Simulation summary

HSE06 predicts that half-Heusler TiPtGe(110) surface (10.5 Å thin film) has a theoretical band gap of 0.39 eV.
r2SCAN predicts that TaWSi4(100) surface (C2/m) (8.0 Å thin film) has a theoretical band gap of 0.00 eV.
PW91 predicts that Zn6SeSTe4 (C222) has a theoretical band gap of 0.96 eV.
r2SCAN gives MoSiC2(11-20) surface (P63mc) (6.2 Å thin film) a theoretical band gap of 0.00 eV.
rev-vdW-DF2 predicts that a free-standing 2D crystal of delta-GaSe (1 ML) has a theoretical band gap of 1.90 eV. Experiment gives GaSe (P63mc) a band gap of 2.3 eV (film, 3 layers, 77 K, scanning tunnelling spectroscopy).
MS2 predicts that ScAlBr6 (R-3) has a theoretical band gap of 2.54 eV.
HSE06@PBE gives InAlSe3(11-20) surface (R3c) (10.0 Å thin film) a theoretical band gap of 1.64 eV.
HSE06 gives InGaAlAs3 (P3m1) a theoretical band gap of 0.74 eV.